TbBi2O4Cl (P4/mmm): calculated and measured properties

Volume. Calculations give 16.8 Å³/atom with DFT-HSE06, 16.6 Å³/atom with r2SCAN+D4 and 16.81 Å³/atom with DFT-r2SCAN. Experiment gives 16.63 Å³/atom (diffraction).